First-principles data

| Crystal | Space group | Functional | Result | experimental value |
|---|---|---|---|---|
| La6IrS5 | C2/m | r2SCAN+rVV10 | mean Bader basin volume V_Bader of La 22.2 Å³; mean Bader basin volume V_Bader of Ir 33.7 Å³; mean Bader basin volume V_Bader of S 28.2 Å³ | - |
| CuZn2Ga6 | R3 | r2SCAN | ε″ (interband, 0.5 eV) 264; ε″ (interband, 0.75 eV) 166; ε″ (interband, 1 eV) 97; ε″ (interband, 1.25 eV) 71; ε″ (interband, 1.5 eV) 42; ε″ (interband, 2 eV) 22 | - |
| BaSiTeO6 | P312 | r2SCAN shifted to the HSE06 gap | direct optical absorption onset E_onset at 1 μm⁻¹ 5.69 eV; theoretical E_onset − E_g 0.40 eV; direct optical absorption onset E_onset at 10 μm⁻¹ 6.04 eV; optical absorption coefficient for vertical transitions at a wavelength of 589 nm 0.00 per μm; ideal solar cell efficiency for a 0.5 μm thick absorber with direct absorption only 0.0 % | - |
| ThCr2Si2-type KNi2Se2 | - | HSE06 | theoretical E_gap 0.0 eV | band gap = 0 eV (metallic, no gap) |
| Li2S·5H2O | Cmcm | r2SCAN+rVV10 | ΔE_hull 0.0 meV per atom; cohesion energy 3.60 eV per atom; volumetric mass density 1.57 g cm⁻³ | - |
| Ti2Fe2CoRhAl2 | P-4m2 | r2SCAN | shear modulus G 142 GPa; E-modulus 347 GPa; negative ratio of transverse to axial strain 0.22; volumetric mass density 7.03 g cm⁻³; K 209 GPa; universal elastic anisotropy index 0.00 | - |
| difluorobenzene (C6H4F2) | P21/c | r2SCAN+SOC | valence-band spin splitting 0.00 meV; α (VB spin splitting) 0.00 eV Å; conduction band spin-splitting energy 0.00 meV; conduction-band spin-splitting constant α 0.00 eV Å | - |
| Ag2AuSbSe4 | I-4 | r2SCAN+rVV10 | ε″ (interband, 3 eV) 9.1; ε″ (interband, 5 eV) 5.4 | - |
| Cs2KYbBr6 | Fm-3m | HSE06 | theoretical E_gap 2.8 eV | - |
| Cu2MoO4 | Fddd | r2SCAN | magnitude of C_Q(Mo) 0.612 MHz; highest ν_NQR(Mo) 0.181 MHz; main component V_zz of the EFG tensor at O 4.14 ×10²¹ V/m²; asymmetry parameter of the electric field gradient at O 0.24; magnitude of C_Q(O) 2.57 MHz; highest ν_NQR(O) 0.761 MHz | - |
| Cs4Np3Si4O17 | C2/m | r2SCAN+U | mean Bader basin volume V_Bader of Cs 35.9 Å³; mean Bader basin volume V_Bader of Np 15.8 Å³; mean Bader basin volume V_Bader of Si 2.8 Å³; mean Bader basin volume V_Bader of O 17.1 Å³ | - |
| La2Ni7Al12 | P-6 | r2SCAN | real dielectric function ε_1(633 nm) 2.8; imaginary part of the relative permittivity at 633 nm 20 | - |
| BaYAgS3 | P21/m | r2SCAN+rVV10 shifted to the HSE06 gap | n_∞ 2.38; optical permittivity ε_opt 5.65; index of refraction at 589 nm 2.52; Δn(λ → ∞) 0.034; birefringence value (Δn) at λ = 589 nm 0.042; direct optical absorption onset E_onset at 1 μm⁻¹ 2.56 eV | - |
| Ba2ScO3F | P4/nmm | r2SCAN shifted to the HSE06 gap | n_∞ 1.87; optical permittivity ε_opt 3.50; index of refraction at 589 nm 1.90; Δn(λ → ∞) 0.013; birefringence value (Δn) at λ = 589 nm 0.014; ν_d 41 | - |
| Li4MgReO6 | C2 | HSE06 | theoretical E_g (direct) 1.75 eV | - |
| Rb2CdI2Cl2 | I4/mmm | r2SCAN+rVV10 | conduction-band effective mass 0.48 m_0 | - |